DFT results

According to vdW-DF-C09, GaIn2As3 in Cmcm (remark: doubtful: it includes the strain energy of another functional's geometry) has an E_f of 0.04 eV atom⁻¹.
According to DFT (PBE), B2NP in R3m, #160 (+2% biaxial strain in the (0001) plane, other dimensions held) has a frequency of the lowest Γ-point optical mode (negative values denote imaginary frequencies) of 296.0 cm^-1.
According to r2SCAN meta-GGA, Mo7WN8 in P-6m2, #187 (remark: doubtful: it includes the strain energy of another functional's geometry) has an E_f of -0.48 eV atom⁻¹.
At the HSE06@PBE level, AgNaO in I4/mmm, #139 shows a calculated E_g of 2.38 eV.
According to HSE06@PBE, MgCd2Zn3O6 in C222 (-0.5% biaxial strain in the (010) plane) has a calculated E_g (direct) of 2.019 eV.
According to DFT-LDA, Na2Li2TeSe in R3m has a mean atomic volume of 23.8 Å3/atom.
According to DFT (PBEsol), an atomically thin sheet of Ga2SeS (-2% biaxial strain in its plane) (remark: doubtful) has an electron affinity (EA) of 3.81 eV.
According to DFT (PBEsol), GaScY2N4 in R3m, #160 has a low-frequency dielectric constant of 58.9.
According to CHGNet 0.3.0 (machine-learned potential), GaBAs2 in P3m1, #156 has a mean atomic volume of 18.1 Å3/atom.
At the PBE+D3(BJ) level, MoSeS in C2/m, #12 (+1% biaxial strain in the (100) plane) shows a calculated E_g of 0.73 eV. In experiments on MoSeS (P3m1), the optical gap is 1.68 eV (film, 1 layer, photoluminescence).
According to DFT-LDA, MoZrN2 in P-3m1, #164 has a bulk modulus B of 316 GPa.
At the r2SCAN+rVV10 level, PbGeSe2 in P4mm shows an E_f of -0.23 eV atom⁻¹.